## PtPdSi2 (space group Pmc2_1)
DFT (PBE) results
electronic density of states near the Fermi level (within about 0.2 eV): 0.239 states/eV per atom

## 2H-MoTe2 (space group P63/mmc), sheet, 2 layers
r2SCAN+rVV10 results
VBM depth below vacuum: 5.1 eV
experiment: MoTe2 (P63/mmc): ionisation energy = 4.9 eV ((0001) face, photoemission)

## InGa2As2Sb (space group Cm), Si_Ga, 1 in every 10, with -1% equibiaxial strain parallel to (001) in the ordered crystal's frame
MACE-MPA-0 (machine-learned potential) results
substitutional energy: 1.0 eV

## Ga4AlAs2P2Sb (space group Cm)
SevenNet-l3i5 (machine-learned potential) results
polycrystalline P-wave velocity: 4.880 km s⁻¹
aggregate shear-wave velocity VS: 2.699 km s⁻¹
Debye temperature derived from elastic moduli: 312.4 K

## A7 Sb, (11-20)-oriented surface, film 6.6 angstroms in thickness
DFT (PBE) results
surface energy γ: 0.4 J/m²

## ZrSiO4 (space group I4_1/amd), (110)-oriented surface, film 9.4 angstroms in thickness
DFT (PBEsol) results
surface energy γ: 1.3 J/m²

## Al4In2P3As3 (space group Cm)
SCAN results
remark: doubtful: it includes the strain energy of another functional's geometry
enthalpy of formation: -0.5 eV atom⁻¹

## Hf2N2O (space group C2/c), (001) surface, 4.8 Å film
PBE0@PBE results
theoretical min. direct gap: 2.574 eV

## K2O6BrCl (space group R3m)
DFT (r2SCAN) results
theoretical widest band gap in the vicinity of the Fermi level: 4.842 eV
theoretical HOMO-LUMO gap: 4.842 eV

## HfZrS4 (space group I-4m2), (100)-oriented surface, film 7.6 angstroms in thickness
DFT (PBEsol) results
E_vac − E_CBM: 5.0 eV

## MoRu (space group P-6m2), (11-20) surface, 6.8 Å film
DFT (PBE) results
WF: 4.2 eV

## NaAlSi (space group P4/nmm), Ga_Al, +0.75% biaxial strain in the (001) plane, 1/8 doping
DFT (PBEsol) results
lattice parameter a: 4.133 Å
unit-cell edge length c: 7.274 Å
mean dopant–neighbour distance over the 4 closest atoms: 2.575 Å
relative change in mean atomic volume: 0.030 %

## wurtzite AlP, (10-10)-oriented surface, film 13.3 angstroms in thickness
DFT (LDA) results
surface energy γ: 1.0 J/m²

## SbI3Cl3F5 (space group P1)
SevenNet-0+D3(BJ) (machine-learned potential) results
bulk modulus B: 10 GPa

## ferroelectric LiNbO3 (space group R3c), (11-20)-oriented surface, film 10.3 angstroms in thickness
DFT (PBEsol) results
E_vac − E_CBM: 3.9 eV
experiment: LiNbO3 (R3c): electron affinity = 1.5 eV

## LaYTa2O8 (space group P2), Nb_Ta (site 1 of 2), 1 in every 4 substituted
PBE0@PBE results
theoretical widest band gap in the vicinity of the Fermi level: 6.391 eV
theoretical HOMO-LUMO gap: 6.391 eV

## PtSb2 (space group P-3m1), (10-10)-oriented surface, film 13.8 angstroms in thickness
PBE+D3(BJ)-ATM+SOC results
electronic density of states near the Fermi level (within about 0.2 eV): 0.514 states/eV per atom

## InN, (11-20)-oriented surface, film 7.2 angstroms in thickness
DFT (r2SCAN) results
E_vac − E_CBM: 4.8 eV
experiment: InN (P63mc): electron affinity = 5.7 eV

## TiCo2Al2 (space group I4mm)
DFT (PBEsol) results
theoretical band gap: 0.0 eV

## sudburyite (PdSb) (space group P63/mmc), (10-10) surface, 10.6 Å film
DFT (PBE) results
WF: 4.5 eV

## Zr3CN2 (space group P-3m1), neutral Vac_C, 24-atom cell, chemical potentials of the pure elements
DFT (PBEsol) results
defect formation enthalpy ΔHf: 1.6 eV

## δ′-NbN (space group P63/mmc), (10-10) surface, 5.2 Å film
DFT (PBEsol) results
electronic density of states near the Fermi level (within about 0.2 eV): 0.771 states/eV per atom

## Cs6InAs3 (space group P2_1/m)
DFT (PBE) results
mean atomic volume: 43 Å³ per atom
experiment: volume = 39.83 Å³/atom (diffraction)

## Mg3FCl5 (space group P3m1), neutral F vacancy, 36-atom cell
PBE+D3(BJ) results
theoretical widest band gap in the vicinity of the Fermi level: 3.319 eV
theoretical HOMO-LUMO gap: 0.399 eV

## SnGeSiN4 (space group P2_1/m), (010)-oriented surface, film 6.3 angstroms in thickness
r2SCAN+D3(BJ) results
E_vac − E_CBM: 5.1 eV

## Ag5O6I (space group R-3c), Hg_Ag (9-fold site), 1 in every 10 substituted
TPSS results
remark: doubtful: it includes the strain energy of another functional's geometry
substitutional energy: -0.1 eV

## ZnO, neutral Vac_Zn, 36 atoms/cell
DFT (r2SCAN) results
theoretical widest band gap in the vicinity of the Fermi level: 1.286 eV
theoretical HOMO-LUMO gap: 0.000 eV
experiment: undoped ZnO (P63mc): band gap = 3.37 eV (powder, 10 K, photoluminescence)

## Si6CN7 (space group P1), dopants on nearby sites
DFT (r2SCAN) results
largest atomic spin magnetic moment: 0.441 μB

## BaCaPt3O8 (space group R3m)
SevenNet-0 (machine-learned potential) results
mean atomic volume: 15 Å³ per atom

## NiGa2Se4 (space group I-42m), (101)-oriented surface, film 4.9 angstroms in thickness
DFT (PBE) results
VBM depth below vacuum: 5.3 eV

## Li2AlBS4 (space group I-4)
DFT (PBE) results
hole conductivity effective mass (directional harmonic mean): 0.595 m₀
Voigt–Reuss–Hill shear modulus: 28.22 GPa
Hill-averaged Young's modulus: 72.61 GPa
highest zone-center phonon frequency of the computed cell: 612.6 cm-1
alloy formation enthalpy from the I-42d parent compounds LiBS2 and LiAlS2: 22.24 meV atom⁻¹
Voigt-Reuss-Hill Poisson ratio ν_VRH: 0.287

## CsCl-type CoSi, (110)-oriented surface, film 9.7 angstroms in thickness
DFT (LDA) results
remark: doubtful: it includes the strain energy of another functional's geometry
surface energy γ: 1.3 J/m²